Simulation summary

With r2SCAN meta-GGA, we obtain for K2UTaO6 (space group Fm-3m, #225) a formation energy of -3.06 eV per atom. With r²SCAN+U, we obtain for Na5Fe3O8 (space group P1, #1) a computed band gap of 0.89 eV. With r2SCAN meta-GGA, we obtain for K4CoO2F3 (space group P4/nmm, #129) a magnetic moment of 0.00 μB per atom. Calculations on Fe6Zn2CN (space group Amm2, #38) with r2SCAN meta-GGA yield a magnetic moment of 0.00 μB per atom. With r²SCAN+rVV10, we obtain for CsLiMn2P2 (space group P4/nmm, #129) a magnetic moment of 0.00 μB per atom. Calculations on the (100) surface of NbRe2Sb (space group Fm-3m) with r²SCAN+rVV10 yield a surface energy of 0.91 J/m². With r²SCAN+U, we obtain for MnAlSiO5 (space group Pnnm, #58) a largest atomic moment of 3.26 μB, a magnetisation of 0.00 T and a lead of parallel spins over the best other order of -53 meV per magnetic atom. With DFT (PBEsol), we obtain for AuInTeSe (space group Pbam, #55) a computed band gap of 0.79 eV. Calculations on RaGa2Cl8 (space group P422, #89) with optB86b-vdW yield a density of 3.00 g/cm³ and an energy above competing phases of 44 meV/atom. Calculations on VMoCl6 (space group R-3, #148) with r²SCAN+U+rVV10 yield a formation energy of -1.34 eV per atom. With r2SCAN meta-GGA, we obtain for RbCrF4 (space group P4/mbm) a largest atomic moment of 2.36 μB, a magnetisation of 0.00 T and a lead of parallel spins over the best other order of -12 meV per magnetic atom. Calculations on TaSF3 (space group Immm) with r²SCAN+rVV10 yield a magnetic moment of 0.00 μB per atom. Calculations on CrVO4-type aluminium phosphate with r²SCAN0 yield a volume of 9.5 Å³ per atom. Experimentally, AlPO4 (P3221) has a volume of 12.88 Å³/atom (298 K, diffraction). With r2SCAN meta-GGA, we obtain for CsKP3 (space group Fmmm) (gap: HSE06, wavelength: 589, thickness: 500) a computed Kane energy of the transition across the least direct gap of 0.05 eV. Calculations on Ca2CrRuO6 (space group R-3) with r2SCAN meta-GGA yield a computed band gap of 0.66 eV. With DFT (PBE), we obtain for MnFeGe (space group P-3m1, #164) a largest atomic moment of 2.74 μB, a magnetisation of 0.34 T, a size of the spin polarisation at Fermi level of 66 % and a lead of parallel spins over the best other order of -32 meV per magnetic atom. Calculations on BeP2O6 (space group P61) with DD-r²SCANH yield a computed band gap of 11.77 eV. Calculations on orthorhombic perovskite iron(II) titanate with r²SCAN+U yield a bulk modulus of 214 GPa. As measured, FeTiO3 (ilmenite, R-3) has a bulk modulus of 170 GPa (refined with K' = 8). Calculations on Pb2MnTeO6 (space group Fm-3m, #225) with r²SCAN+U yield a volume of 13.3 Å³ per atom. Calculations on barium tungstate (space group I4_1/amd, #141) with r2SCAN meta-GGA yield a magnetic moment of 0.00 μB per atom. Calculations on InCrO3 (space group R-3, #148) with r²SCAN+U yield a volume of 11.2 Å³ per atom. Calculations on Rb2CrTiCl6 (space group C2/m, #12) (transition: Néel) with r²SCAN+U+rVV10 fit to orders yield a Curie-Weiss temperature by the fit to orders of -342 K. With r²SCAN+rVV10, we obtain for Sc2ClF5 (space group Amm2, #38) a formation energy of -3.96 eV per atom. With HSE06 hybrid DFT, we obtain for AuCl (space group I41/amd) a computed least direct gap of 3.26 eV, a density of 6.70 g/cm³ and an energy above competing phases of -59 meV/atom. Experimentally, it has a density of 7.8 g/cm³ (293 K, pycnometry).